DFT results

Q: What does DFT-PBEsol give for Na2LaReN4 (C2, monoclinic)?
A: The median energy of the optical transitions is 4.768 eV.

Q: What does DFT (r2SCAN) give for a neutral selenium interstitial in RbNaSe (P4/nmm, tetragonal) (supercell size: 24 atoms)?
A: The largest shift of a host atom is 1.192 Å.

Q: What does hybrid DFT (HSE06) give for the (110) surface of Zn2SeTe (I-42d) (6.2 Å film)?
A: The electron affinity is 3.32 eV.

Q: What does HSE06+D3 give for Ta3VS10 (Pm, monoclinic)?
A: The mean distance from Ta to its 5 nearest neighbours is 2.374 Å.

Q: What does DFT-PBEsol give for substitutional magnesium on the indium site in Ti2InN MAX phase (1-in-8 replacement)?
A: The density of states within about 0.4 eV of the Fermi level is 0.516 states/eV per atom.

Experimentally, undoped Cs3Bi2Br9 (P-3m1) has an optical gap of 2.66 eV (powder, diffuse reflectance).
Task: estimate the hybrid DFT (HSE06) result for substitutional tellurium on the bromine site (next to 2 Bi) in cesium bismuth bromide (Cs3Bi2Br9) (P-3m1, trigonal) (1-in-18 replacement).
Answer: calculated widest gap near the Fermi level 1.360 eV, calculated gap between filled and empty levels 0.782 eV, net spin moment of the cell 1 μB and largest spin moment on one atom 0.590 μB

Q: What does PET-OMat-S (machine-learned potential) give for the (010) surface plane of Sc3SiSe2 (C2/c, monoclinic) (5.7 Å thin film)?
A: The surface energy is 1.40 J/m².

Q: What does BLYP give for a neutral Mg-on-Zn antisite (site 1 of 3) in MgZn7S8 (P3m1) (32-atom cell, from the pure elements) (remark: doubtful: it includes the strain energy of another functional's geometry)?
A: The defect formation energy is -1.31 eV.

Task: estimate the DFT (r2SCAN) result for a neutral iridium-on-indium antisite defect in Sr2Ir2InSi (P4mm, tetragonal) (supercell size: 24 atoms) (remark: doubtful: the average over energy may be far from the value at the Fermi level itself, and can even change the other way).
Answer: density of states within about 0.4 eV of the Fermi level 0.392 states/eV per atom

Task: estimate the DFT (r2SCAN) result for substitutional silicon on the germanium site (site 1 of 2) in Ag4HgGe2S7 (Cc, monoclinic) (1-in-4 replacement).
Answer: lattice constant a 17.53 Å, lattice constant b 6.786 Å, lattice constant c 10.58 Å, mean distance from the doped site to its 4 nearest neighbours 2.146 Å and change in volume per atom -1.034 %

Task: estimate the DFT (r2SCAN) result for a neutral ruthenium-site vacancy in TiRuCoGe (F-43m, cubic) (supercell size: 32 atoms).
Answer: mean outward shift of the defect site's first shell of neighbours -0.093 Å and largest shift of a host atom 0.117 Å

Q: What does DFT-PBEsol give for As substituting for O in MgLa2GeO6 (R-3) (1 in 18)?
A: The calculated widest gap near the Fermi level is 1.334 eV and the calculated gap between filled and empty levels is 0.000 eV.

Q: What does DFT (LDA) give for Zr4SnC2Sb (P-6m2, hexagonal)?
A: The density of states within about 0.2 eV of the Fermi level is 0.512 states/eV per atom.

Task: estimate the DFT (r2SCAN) result for Ti5NbAl2C4 (P3m1).
Answer: lattice constant a 3.081 Å and lattice constant c 18.66 Å

Q: What does BEEF-vdW give for Al2InB3P3Sb3 (P31m, trigonal)?
A: The volume is 20.7 Å³ per atom.

Q: What does DFT (r2SCAN) give for YPtPdIn (F-43m)?
A: The volume is 19.2 Å³ per atom.